DFT results

DFT-PBEsol predicts that SnGeN2 (Ima2) (ε_biax = -0.75% in the (001) plane) has a theoretical E_gap of 0.59 eV.

PET-OMat-S (machine-learned potential) gives Ru2RhCo (Pmm2) (ε_biax = +1% in the (001) plane) a mean atomic volume of 13.3 A^3/atom.

DFT-PBEsol predicts that In3Br2I (P-6m2) has a hole effective mass (harmonic mean over directions) of 0.172 mₑ, an isotropic shear modulus μ (Hill approximation) of 4.64 GPa, an E_Hill of 12.86 GPa, a C11 of 18.88 GPa and a C12 of 15.46 GPa.

PW91 gives wurtzite cadmium telluride (P6_3mc) an isotropic shear modulus μ (Hill approximation) of 13.50 GPa, an E_Hill of 36.01 GPa, a C11 of 55.33 GPa, a C12 of 29.28 GPa and a C13 of 22.99 GPa. Experiment gives CdTe (F-43m) a shear modulus of 14 GPa (polycrystal, 298 K) and a Young's modulus of 36.5 GPa.

DFT-PBE predicts that cadmium (P6/mmm) has a crystal density of 7.914 g/cm^3, a mean nearest-neighbour (NN) spacing of 3.009 Å, a unit-cell edge length a of 5.137 Å, a cell parameter along the c axis of 3.096 Å and an average first-shell bond length around the Cd site of 3.241 Å. Experiment gives Cd (distorted hexagonal, P63/mmc) a density of 8.65 g/cm³.

DFT (LDA) gives magnesium telluride (P6_3/mmc) a unit-cell edge length a of 4.817 Å, a cell parameter along the c axis of 6.071 Å, a crystal density of 4.136 g/cm^3, a mean nearest-neighbour (NN) spacing of 2.781 Å, a smallest first-neighbour distance of magnesium of 2.781 Å and a longest Mg bond length in the first coordination shell of 3.035 Å. Measurements on MgTe (wurtzite, P63mc) find a density of 3.85 g/cm³.

SevenNet-l3i5 (machine-learned potential) predicts that Zr2Fe3Ga (P6_3/mmc) (ε_biax = +1.6% in the (10-10) plane) has a mean atomic volume of 15.2 A^3/atom.

DFT-PBEsol predicts that PZT 50/50 (Pmm2) (ε_biax = -1.5% in the (001) plane) has a mean atomic volume of 13.6 A^3/atom.

r²SCAN+D3(BJ)-ATM+SOC predicts that bismuth telluride (R-3m) (ε_biax = +0.8% in the (0001) plane) has a mean atomic volume of 35.2 A^3/atom. When unstrained Bi2Te3 (R-3m) is measured, the volume is 33.95 Å³/atom (diffraction).

PBE+D3(BJ) gives Zr2SeTe3 (P-3m1) (P-3m1 order with 5% unlike pairs) a mean atomic volume of 28.0 A^3/atom.

revPBE gives LaSi2TaO8 (I-4m2) a ΔEf of -2.79 eV per atom.

DFT-PBE gives Ag3PO4 (C2/c) (+2% biaxial strain in the (010) plane) a hole effective mass (harmonic mean over directions) of 1.617 mₑ, a ΔE vs. the undeformed cell of 1.956 meV per atom and a direction-averaged in-plane stress σip (positive for tension) of 1.184 GPa.

rev-vdW-DF2 gives sodium metaphosphate (R3m) a crystal density of 2.337 g/cm^3, a mean nearest-neighbour (NN) spacing of 1.659 Å, a unit-cell edge length a of 5.564 Å and a cell parameter along the c axis of 8.107 Å. In the lab, NaPO3 (amorphous) shows a density of 2.5 g/cm³ (melt-derived metaphosphate glass).

DFT (r2SCAN) predicts that NaCl-type yttrium antimonide (same cell size and shape as YBi) has a near-Fermi-level density of states (DOS, window half-width ≈ 0.2 eV) of 0.102 states/eV per atom, an isotropic shear modulus μ (Hill approximation) of 36.18 GPa, an E_Hill of 87.96 GPa, a C11 of 120.0 GPa, a C12 of 17.36 GPa and a C44 of 28.55 GPa.

MACE-MPA-0 (machine-learned potential) predicts that epsilon-iron monosilicide (P = 6 GPa) (remark: without LO-TO splitting) has a highest-frequency Γ mode without LO–TO splitting of 413 cm⁻¹. Experiment gives FeSi (cubic B20, P213) at ambient pressure a highest zone-centre phonon of 436 cm⁻¹ (Raman scattering).

SevenNet-l3i5 (machine-learned potential) gives Zn2SnGeO6 (R3) (ε_biax = -4.5% in the (0001) plane) a mean atomic volume of 10.3 A^3/atom.

PET-OMAD-S (machine-learned potential) gives In5PSb4 (R3m) (-1.5% axial strain in the [0001] direction) a ΔE vs. the undeformed cell of 1.715 meV per atom and a longitudinal stress in uniaxial tension (+) or compression (−) of -1.088 GPa.

AM05 gives Pt3Zn (Pm-3m) (same cell size and shape as Ag3Zn) a lowest ω_opt(Γ) (< 0 if imaginary) of 85.30 cm⁻¹.

HSE06@PBE predicts that 3R-molybdenum disulfide (R3m) has a theoretical E_gap of 1.36 eV.

MACE-MPA-0 (machine-learned potential) predicts that zincblende gallium arsenide (F-43m) (+1% axial strain in the [111] direction) has a lowest ω_opt(Γ) (< 0 if imaginary) of 244.2 cm⁻¹.

DFT (LDA) predicts that HfZrSe4 (P-4m2) (remark: doubtful) has a lowest ω_opt(Γ) (< 0 if imaginary) of -63.32 cm⁻¹.

DFT-PBEsol gives ScSb2FeO6 (R3m) a mean atomic volume of 13.8 A^3/atom.

PBE+D3(BJ) predicts that GaAl2N3 (P3m1) (+3% biaxial strain in the (0001) plane, other dimensions held) has a ΔE vs. the undeformed cell of 28.00 meV per atom and a direction-averaged in-plane stress σip (positive for tension) of 13.30 GPa.

DFT (r2SCAN) gives In2VCS (P-6m2) a total magnetic moment per atom of 0.18 μ_B/atom.

DFT-PBE gives SnSi2CGe2 (Cm) ((001) in-plane biaxial strain of +2.4%, no out-of-plane cell relaxation) a ΔE vs. the undeformed cell of 12.20 meV per atom and a direction-averaged in-plane stress σip (positive for tension) of 4.095 GPa.

DFT-PBEsol gives W2Mo3N5 (P-6m2) (ε_biax = -1.6% in the (0001) plane) a direction-averaged in-plane stress σip (positive for tension) of -12.02 GPa.

DFT-PBEsol gives Ga5YN6 (P3m1) a theoretical lowest direct bandgap of 1.519 eV.

HSE06@PBE predicts that bromine trifluoride (Cmc2_1) has a theoretical lowest direct bandgap of 3.948 eV.

rev-vdW-DF2 gives an atomically thin sheet of WMoSe3Te (uniaxial Δa/a0 = +1.5% at fixed transverse dimensions, with a the shortest lattice vector) (remark: doubtful) a valence band maximum below the vacuum level of 5.53 eV.

DFT-PBE gives V3S2 (R32) a ΔEf of -0.48 eV per atom.

DFT (r2SCAN) gives silica (I4/mmm) ((001) in-plane biaxial strain of +1.5%, no out-of-plane cell relaxation) a mean nearest-neighbour (NN) spacing of 1.617 Å, a smallest first-neighbour distance of oxygen of 1.615 Å and a longest O bond length in the first coordination shell of 1.622 Å.

PET-OMat-S (machine-learned potential) gives AgCu4NiSn2 (R3m) a mean atomic volume of 15.1 A^3/atom.